Simulation summary

[PBE] zinc-blende mercury(II) telluride: formation energy = -0.16 eV/atom; vs measured: formation enthalpy -32.2 kJ/mol (cubic, 298 K)
[MEAM (force field)] trigonal Si5C(11-20) surface (P3m1), 7.2 Å thick film: surface energy = 1.94 J/m2
[rVV10] monoclinic Sn2PtS3Se3 (Cm), 2D sheet, thickness of 2 layers (remark: doubtful): ionization energy = 5.95 eV
[PBE] fcc copper, neutral C at an interstitial site (C(i)), 27-atom supercell, elemental reference states (remark: doubtful: it includes the strain energy of another functional's geometry): formation energy = 3.06 eV
[SevenNet-0 (machine-learned potential)] NiGe (R-3m), (11-20) surface, 5.6 Å film: surface energy = 0.76 J/m2
[PBE] cubic PtSe2 (platinum(IV) selenide) (Pa-3): density of states within about 0.4 eV of the Fermi level = 0.593 states/eV per atom
[PBEsol0] monoclinic KCrP2S7 (C2): calculated widest gap near the Fermi level = 3.468 eV, calculated gap between filled and empty levels = 3.468 eV, largest spin moment on one atom = 3.054 μB
[optB86b-vdW] BP, Si substituting for B in a sheet, 1 in 16 (remark: doubtful: it includes the strain energy of another functional's geometry): substitution energy = 1.69 eV
[RPBE] cubic CdZn3Se4 (P-43m): calculated widest gap near the Fermi level = 1.266 eV, calculated gap between filled and empty levels = 1.266 eV; vs measured: CdZn3Se4 (alloy, F-43m): band gap 2.46 eV (film, 15 K, photoluminescence)
[PBEsol] rhombohedral Li2TaPO6 (R3): lattice constant a = 4.918 Å, lattice constant c = 12.71 Å
[LDA (VWN)] GaBi (P4/nmm): density of states within about 0.2 eV of the Fermi level = 0.329 states/eV per atom, mean Fermi velocity = 6.367 10⁵ m/s
[LDA] trigonal TaWN2 (P3m1): volume = 12.1 Å³/atom
[PET-OMat-S+D3(BJ) (machine-learned potential)] In4Ga2TeSe5 (Cm): lowest optical phonon at the zone centre (negative if imaginary) = 31.90 cm⁻¹
[PBEsol] Sn2Si4CGe5 (P1), Bi substituting for Sn (site 1 of 2), 1 in 4: density of states within about 0.4 eV of the Fermi level = 0.164 states/eV per atom
[LDA] rhombohedral ScGa2AlO6 (R3): calculated widest gap near the Fermi level = 3.784 eV, calculated gap between filled and empty levels = 3.784 eV
[PBEsol] Hf4CN2 (I-4m2), (100) surface, 4.5 Å film: calculated band gap = 0.00 eV
[MACE-MPA-0 (machine-learned potential)] rhombohedral NaLiNb2O6 (R3), neutral antisite Na on the Li sublattice (NaLi), 40-atom supercell, elemental reference states: formation energy = 0.30 eV
[PW91] orthorhombic Co2Pd (Immm): density of states within about 0.2 eV of the Fermi level = 1.105 states/eV per atom, mean Fermi velocity = 2.884 10⁵ m/s, spin polarisation near the Fermi level = -76.23 %, largest spin moment on one atom = 1.802 μB
[PET-OMat-S+D3(BJ) (machine-learned potential)] monoclinic HfSnS2Se2 (Pm) (remark: without LO-TO splitting): highest zone-center phonon frequency = 312 cm-1
[PBEsol] Fe8SeSTe6 (Amm2) (remark: doubtful: it includes the strain energy of another functional's geometry): energy of mixing from Fe4STe3 and Fe4SeTe3 in the I4mm structure = 2.123 meV/atom
[PBEsol] monoclinic SrCrO4 (strontium chromate(VI)) (P21/c), (001) face, 10.3 Å thick film (remark: doubtful): ionization energy = 7.34 eV
[PBEsol] Ga4Te2SeS, sheet (remark: doubtful): electron affinity = 4.09 eV
[PBE] orthorhombic Ge3SiO8 (Immm), neutral O vacancy (VO) (site 3 of 3), 36-atom host supercell: mean outward shift of the defect site's first shell of neighbours = -0.069 Å, largest shift of a host atom = 0.106 Å
[PBE] trigonal NiAgCu2(10-10) surface (P-3m1), 6.9 Å thick film: mean distance to the nearest neighbour = 2.507 Å, distance between the film's outermost nuclei = 5.325 Å, shortest distance between two atoms = 2.424 Å
[HSE06] MgSn2GeO4, 2D sheet (remark: doubtful): electron affinity = 2.52 eV
[PBE] SnGeSi2O8 (P1) (remark: doubtful): mean distance from Ge to its 4 nearest neighbours = 1.763 Å
[PBE] tetragonal YScInN3 (I4mm): calculated smallest direct gap = 0.640 eV
[MACE-MPA-0 (machine-learned potential)] cubic Ni (nickel) (Fm-3m), substitutional Al atom (AlNi), site fraction 1/27: substitution energy = -1.47 eV
[PBE+D3(BJ)] rhombohedral InGaSe2 (R3m), 2D sheet, thickness of 4 layers: cleavage energy = 0.31 J/m2
[LDA] GeSiN2O (Cc), (010) surface, 8.4 Å film: ionization energy = 6.83 eV
[MACE-MPA-0 (machine-learned potential)] monoclinic Li4H8O4I2BrCl (Pm): elastic Debye temperature = 242.0 K
[PBEsol] tetragonal Al2SbAs (P-4m2): elastic constant C13 = 46.40 GPa, elastic constant C33 = 91.85 GPa, elastic constant C44 = 42.20 GPa